Calculated properties

## BaCuCrSe₃ (space group P2₁/m)
HSE06 results
computed E_g^dir: 1.07 eV

## K₂CeAcSe₄ (space group P2/m)
HSE06 results
computed E_g^dir: 3.14 eV

## C4H9ClN2 (space group C2/c)
HSE06 results
computed E_g^dir: 5.71 eV
computed band gap including spin-orbit coupling: 5.66 eV

## Cu3Co3Te2O16 (space group P1)
HSE06 results
computed E_g^dir: 1.57 eV
computed band gap including spin-orbit coupling: 1.52 eV

## CaPH (space group P2₁/m)
HSE06 results
computed E_g^dir: 1.47 eV
computed band gap including spin-orbit coupling: 1.26 eV

## Ba2YInSe5 (space group Cmc21)
GW (G0W0 from r²SCAN) results
computed E_g^dir: 2.52 eV
quasiparticle renormalization factor Z at the VBM: 0.77
Z factor at the conduction band edge: 0.80
computed band gap including spin-orbit coupling: 2.42 eV
computed smallest direct gap including spin–orbit coupling (SOC): 2.42 eV
measured: band gap = 2.31 eV (powder, diffuse reflectance)

## C₈H₁₆Cl₂N₄O₂ (space group P2₁)
r²SCAN+rVV10 results
computed E_g^dir: 3.76 eV

## gallosilicate bromide sodalite (Na₄Ga₃Si₃O₁₂Br)
HSE06 results
computed E_g^dir: 5.69 eV
computed band gap including spin-orbit coupling: 5.59 eV

## Mn₂Si₂O₇ (space group C2/m)
r²SCAN+U results
computed E_g^dir: 1.99 eV

## KMnMo2O8 (space group P-1)
HSE06 results
computed E_g^dir: 3.26 eV

## sodium hexafluorostannate (space group P4₂/mnm)
HSE06 results
computed E_g^dir: 7.67 eV
computed band gap including spin-orbit coupling: 7.67 eV
computed smallest direct gap including spin–orbit coupling (SOC): 7.67 eV

## ordered Rb₀.₅K₀.₅C (space group Pnma)
HSE06 results
computed E_g^dir: 5.06 eV
computed band gap including spin-orbit coupling: 5.03 eV

## Sr₂MgReO₆ (space group C2/m)
HSE06 results
computed E_g^dir: 1.26 eV

## C₂₀H₂₀N₄ (space group P-1)
HSE06 results
computed E_g^dir: 3.82 eV
computed band gap including spin-orbit coupling: 3.78 eV

## Cs3PaF8 (space group C2/c)
r2SCAN results
computed E_g^dir: 4.96 eV
computed band gap including spin-orbit coupling: 4.55 eV

## KNd(SO₄)₂ (space group P-1)
HSE06 results
remark: 4f levels left out
computed E_g^dir: 7.55 eV